Simulation summary

Task: estimate the PBE+D3(BJ) result for Fe2P-type barium iodide.
Answer: mean atomic volume 41.0 Å^3/atom
Measurements on BaI2 (Pnma) find a volume of 42.18 Å³/atom (diffraction).

Task: estimate the PBE result for B5N4P (space group R3m, #160).
Answer: mean atomic volume 7.0 Å^3/atom

Task: estimate the PBEsol result for inverse perovskite CInSc3.
Answer: density 4.750 g/cm^3, average nearest-neighbor distance 2.440 Å, lattice parameter a 4.506 Å and ⟨d_NN⟩ (In site, 12-fold coordination) 3.186 Å
Experiment gives it a = 4.54 Å (powder).

Task: estimate the LDA result for the zinc indium gallium oxide Zn3InGaO6 (space group R3m, #160) ((0001) biaxial strain, ε = +3.6%).
Answer: calculated smallest direct gap 0.978 eV

Task: estimate the PET-OMat-S (machine-learned potential) result for the palladium nickel silicide PdNiSi2 (space group Pmc21, #26).
Answer: formation energy per atom -0.49 eV atom⁻¹

Q: What does PBEsol give for CuPt-type As2GaIn?
A: The mean atomic volume is 25.5 Å^3/atom.

Task: estimate the PBEsol result for Pd3Fe (space group C2/m).
Answer: net magnetic moment μ 1.00 μ_B/atom
Experimentally, Pd3Fe (Cu3Au type, Pm-3m) has a saturation moment per atom of 1 μB (approximate value).

Task: estimate the PBEsol result for Heusler Co2GeZn (keeping the MnCo2Ge lattice).
Answer: net magnetic moment μ 0.00 μ_B/atom

Task: estimate the RPBE result for BaCaZr2O6 (space group P4/mmm) (remark: doubtful: it includes the strain energy of another functional's geometry).
Answer: formation energy per atom -3.04 eV atom⁻¹

Task: estimate the r2SCAN result for the zirconium niobium molybdenum nitride ZrNb2MoN4 (space group Cm, #8) ((100) biaxial strain, ε = +1%).
Answer: longest Zr–X distance (X = first-shell neighbor) 2.324 Å and strain along the (100) plane normal -0.569 %

Task: estimate the GFN1-xTB (tight binding) result for ZrTi7N4 (space group Cm) (-2% biaxial strain in the (001) plane) (remark: doubtful: it relaxed to a cell whose proportions differ from the given one's by over 8%).
Answer: strain energy 9.877 meV per atom and average in-plane normal stress (+ tensile, − compressive) -7.223 GPa

Task: estimate the TASK result for the magnesium cadmium sulfide MgCdS2 (space group R-3m, #166) ((0001) biaxial strain, ε = -1.5%).
Answer: direction-averaged hole mass m_h (harmonic mean) 0.736 m_e

Q: What does r²SCAN+rVV10 give for the hafnium titanium aluminum carbide Hf3TiAl2C2 (space group P-3m1, #164) (P-3m1 atomic arrangement with 17% mixed pairs)?
A: The density of states N(E) averaged over approximately E_F ± 0.4 eV is 0.309 states/eV per atom.

Q: What does LAK give for Ti2Ru4AgAl3 (space group P4mm) (remark: doubtful: it includes the strain energy of another functional's geometry)?
A: The formation energy per atom is -0.66 eV atom⁻¹.

Task: estimate the LDA result for the hafnium titanium germanide HfTiGe2 (space group Cmmm, #65).
Answer: density of states N(E) averaged over approximately E_F ± 0.2 eV 0.462 states/eV per atom

Task: estimate the r2SCAN result for the magnesium manganese chromium oxide MgMn7Cr4O16 (space group C2, #5).
Answer: net magnetic moment μ 0.18 μ_B/atom

Task: estimate the PBEsol result for the calcium bismuth chloride Ca3BiCl3 (space group Pm-3m, #221).
Answer: direction-averaged hole mass m_h (harmonic mean) 0.313 m_e

Task: estimate the PBEsol result for AsFSrZn (space group P4/nmm, #129) (keeping the SrZnPF lattice).
Answer: min. optical phonon freq. at Γ (imag. as negative) 84.49 cm^-1

Q: What does PBEsol give for the ruthenium cobalt nickel silicide RuCo2NiSi8 (space group Cmmm, #65) (under 10 GPa pressure)?
A: The mean atomic volume is 12.5 Å^3/atom.

Task: estimate the PBE result for Mg3Zn4O7 (space group R3m) (-1% biaxial strain in the (11-20) plane).
Answer: conduction-band effective mass 0.24 m_e

Q: What does rev-vdW-DF2 give for AlBN2 (space group P-3m1, #164) (under 8 GPa pressure)?
A: The mean atomic volume is 10.5 Å^3/atom.

Task: estimate the SCAN result for ThNiSn intermetallic (space group F-43m, #216).
Answer: direction-averaged hole mass m_h (harmonic mean) 0.344 m_e

Q: What does rVV10 give for SnHgTiTe4 (space group R3m)?
A: The calculated E_gap is 0.00 eV.

Q: What does rev-vdW-DF2 give for GaGe2SbTe5 (space group P3m1, #156)?
A: The density of states N(E) averaged over approximately E_F ± 0.2 eV is 0.299 states/eV per atom.